Simulation summary

According to r2SCAN, ScLaB$_2$S$_6$ (R$\bar{3}$, No. 148) has a volume of 22.0 Å3/atom.
According to PBE, Ni$_2$MnCr$_3$B$_4$ (Cmcm, No. 63) has a volume of 8.8 Å3/atom.
At the PBEsol level, MnCdSeTe (Cm, No. 8) (biaxial ε$_∥$ = -1%, (001) plane) shows a volume of 28.8 Å3/atom.
According to PBE, Ta2TiVC4 (P2/m) (+2% biaxial strain in the (010) plane) has a volume of 10.7 Å3/atom.
At the PBE+D3(BJ) level, ordered MoVS$_{3.5}$Se$_{0.5}$ (P3m1, No. 156) shows a volume of 17.2 Å3/atom.
At the r2SCAN level, Mg2Zn2SeTe3 (Fmm2) (-1% uniaxial strain along [100]) shows a volume of 29.2 Å3/atom.
At the MACE-MPA-0 (machine-learned potential) level, ordered PtGe$_{0.25}$Si$_{0.75}$ (Pm, No. 6) (uniaxial [010] strain of -1.5%) shows a volume of 15.5 Å3/atom.
At the PET-MAD-S 1.6 (machine-learned potential) level, Mg$_2$PI (P3m1, No. 156) shows a volume of 25.2 Å3/atom.
At the PBE level, Al$_2$BiScO$_6$ (R3, No. 146) (biaxial ε$_∥$ = +3%, (0001) plane) shows a volume of 11.2 Å3/atom.
As measured, SnAuLu (F-43m) at ambient pressure has a volume of 23.58 Å³/atom (diffraction). According to MACE-MPA-0 (machine-learned potential), SnAuLu (P6$_3$mc, No. 186) (under an applied pressure of 3 GPa) has a volume of 22.1 Å3/atom.
According to r2SCAN, ordered KTa$_{0.5}$Nb$_{0.5}$O$_3$ (Amm2, No. 38) has a volume of 12.9 Å3/atom.
At the GFN1-xTB (tight binding) level, WZr$_2$SnS$_8$ (P3m1, No. 156) (remark: doubtful: it relaxed to a cell whose proportions differ from the given one's by over 8%) shows a volume of 19.2 Å3/atom.
According to PBE+U, Ba2Eu2Al5 (P63/mmc) has a volume of 29.4 Å3/atom.
According to PBE, Sn$_2$CuAu (P$\bar{3}$m1, No. 164) (biaxial ε$_∥$ = -0.8%, (10$\bar{1}$0) plane) has a volume of 21.3 Å3/atom.
Experimentally, VTe2 (C2/m) has a volume of 24.47 Å³/atom (diffraction). At the PBE level, VTe$_2$ (P$\bar{3}$m1, No. 164) shows a volume of 27.5 Å3/atom.
According to PET-OMAD-S (machine-learned potential), ordered Hg$_{0.5}$Mg$_{0.5}$Se$_{0.25}$S$_{0.25}$Te$_{0.5}$ (Pmm2, No. 25) has a volume of 29.5 Å3/atom.
Measurements on Fe3Pd (Pm-3m) find a volume of 13.91 Å³/atom (diffraction). According to PBEsol, Fe$_3$Pd (Cmmm, No. 65) has a volume of 12.4 Å3/atom.
At the PET-OMat-S (machine-learned potential) level, CoAgK$_2$F$_6$ (Fm$\bar{3}$m, No. 225) shows a volume of 15.4 Å3/atom.
Experimentally, unstrained CaK2C2O6 (R-3m) has a volume of 13.83 Å³/atom (diffraction). According to SCAN, bütschliite CaK$_2$C$_2$O$_6$ (biaxial ε$_∥$ = -1.5%, (0001) plane) has a volume of 13.4 Å3/atom.
At the MACE-MPA-0 (machine-learned potential) level, KScZr2O6 (P4/mmm) shows a volume of 14.1 Å3/atom.
According to MACE-MPA-0 (machine-learned potential), NiCoTi$_2$Si$_2$ (Amm2, No. 38) (biaxial ε$_∥$ = -1.5%, (010) plane) has a volume of 12.9 Å3/atom.
According to PBE+U, Co$_3$KCs$_2$F$_9$ (P6$_3$/mmc, No. 194) has a volume of 15.9 Å3/atom.
At the rigid-ion Morse (force field) level, Zn$_2$MgO$_3$ (P3m1, No. 156) (under an applied pressure of 4 GPa) shows a volume of 11.5 Å3/atom.
According to PBE, RhCo3 (Cmmm) has a volume of 12.0 Å3/atom.
According to PBEsol, InSc$_2$N$_3$ (C2/m, No. 12) (C2/m configuration, 39% heteroatomic pairs) has a volume of 11.7 Å3/atom.
Experiment gives CuBr (F-43m) a volume of 23.03 Å³/atom (diffraction). At the SevenNet-0 (machine-learned potential) level, SC16 CuBr shows a volume of 20.6 Å3/atom.
According to PBE, Mg2SnTiO6 (P4/mmm) has a volume of 12.2 Å3/atom.
According to PBE, AlGa$_5$As$_6$ (C222, No. 21) (biaxial ε$_∥$ = -2%, (001) plane) has a volume of 23.4 Å3/atom.
According to MACE-MPA-0 (machine-learned potential), ordered Cd$_{0.5}$Zn$_{0.5}$HfO$_3$ (R3, No. 146) has a volume of 12.7 Å3/atom.
At the r2SCAN+rVV10 level, BiY$_3$O$_4$Se$_2$ (Amm2, No. 38) (biaxial ε$_∥$ = -1%, (010) plane) shows a volume of 17.3 Å3/atom.
Experimentally, Pt2Ga (Pmma) has a volume of 14.67 Å³/atom (diffraction). According to r2SCAN, Pt2Ga (P-62m) has a volume of 14.9 Å3/atom.
Measurements on ScLaO3 (Pnma) find a volume of 13.31 Å³/atom (diffraction). According to WC, ScLaO$_3$ (P3m1, No. 156) has a volume of 13.6 Å3/atom.